Computed values

GaAl₃ZnCdO₈ (P-1, triclinic)
functional: DFT-PBE
volume: 11 Å³/atom

Ga₄SbAs₃ (P-43m, cubic)
functional: MACE-MPA-0 (machine-learned potential)
volume: 25 Å³/atom

Ru2GeSi (P21)
functional: PET-OMAD-S (machine-learned potential)
volume: 13 Å³/atom

Ti2Co2SbAs (P-4m2)
functional: MACE-MPA-0+D3(BJ) (machine-learned potential)
volume: 16 Å³/atom

GeSn₅N₈ (Pm, monoclinic)
functional: PET-OMAD-S (machine-learned potential)
volume: 16 Å³/atom

SnGe₂S₅O (P1, triclinic)
functional: DFT-r2SCAN
volume: 24 Å³/atom

GaLuO₃ (R3c, rhombohedral)
functional: MACE-MPA-0 (machine-learned potential)
volume: 12 Å³/atom

NbTaAsP (Imm2, orthorhombic)
functional: DFT-PBE
volume: 17 Å³/atom

Si₃Ge (P-4m2, tetragonal)
functional: GFN1-xTB (tight binding)
volume: 23 Å³/atom

vacancy-ordered double perovskite SnCs₂Cl₆
functional: DFT-PBE
volume: 35 Å³/atom
measured: volume 30.78 Å³/atom (diffraction)

NiCoB (Ima2, orthorhombic)
functional: MACE-MPA-0 (machine-learned potential)
volume: 9 Å³/atom

Al₂InYO₆ (R3, rhombohedral)
functional: DFT-PBEsol
volume: 11 Å³/atom

Ti₂Hf₂N₄Br₃Cl (Pm, monoclinic)
functional: SevenNet-0+D3(BJ) (machine-learned potential)
volume: 19 Å³/atom

PtPdSe₂S₂ (P-1, triclinic)
functional: MACE-MPA-0 (machine-learned potential)
remark: doubtful: it relaxed to a cell whose proportions differ from the given one's by over 8%
volume: 25 Å³/atom

InTlS₂-III
functional: PET-OMAD-S (machine-learned potential)
volume: 23 Å³/atom
measured: volume 23.63 Å³/atom (diffraction)

phenacite-type Ge₃N₄
functional: PET-OMat-S (machine-learned potential)
volume: 13 Å³/atom

IrPt₃Si₄ (Cm, monoclinic)
functional: PET-OMat-S (machine-learned potential)
volume: 15 Å³/atom

Au₂SiPSb (Amm2, orthorhombic)
functional: PET-OMAD-S (machine-learned potential)
volume: 21 Å³/atom

milotaite (PdSbSe)
functional: DFT-PBEsol
volume: 21 Å³/atom
measured: volume 21.08 Å³/atom (diffraction)

Ga₃In₃AsP₅ (Cm, monoclinic)
functional: DFT-PBEsol
volume: 23 Å³/atom

HfSSe (C2/m, monoclinic)
functional: PBE+D3(BJ)
volume: 23 Å³/atom

Al₂GaIn₃P₆ (P1, triclinic)
functional: PET-OMAD-S (machine-learned potential)
volume: 23 Å³/atom

K4AgAuAs2 (C2/m)
functional: PET-OMAD-S+D3(BJ) (machine-learned potential)
volume: 26 Å³/atom

NaLiCl2 (R-3m)
functional: PET-OMAD-S (machine-learned potential)
volume: 19 Å³/atom

InGaP2 (Cm)
functional: DFT-PBEsol
volume: 23 Å³/atom

WGeSi (I4mm, tetragonal)
functional: DFT-PBEsol
volume: 14 Å³/atom

PbS (P6₃mc, hexagonal)
functional: PET-OMat-S (machine-learned potential)
volume: 28 Å³/atom
measured: PbS (Fm-3m): volume 25.91 Å³/atom (150 K, diffraction)

pyrite-type NiS2 (Pa-3)
functional: DFT-PBEsol
volume: 14 Å³/atom
measured: volume 15.24 Å³/atom (135 K, diffraction)

ilmenite-type NbLiO₃ (R-3, rhombohedral)
functional: WC
volume: 11 Å³/atom
measured: volume 11.26 Å³/atom (diffraction)

PdCo₂Ti₃Ge₃ (Amm2, orthorhombic)
functional: SevenNet-0 (machine-learned potential)
volume: 14 Å³/atom

PdPtFe₂ (Pmmm, orthorhombic)
functional: DFT-PBEsol
volume: 13 Å³/atom

TaC (F-43m)
functional: DFT (LDA)
volume: 13 Å³/atom
measured: TaC (Fm-3m): volume 11.04 Å³/atom (diffraction)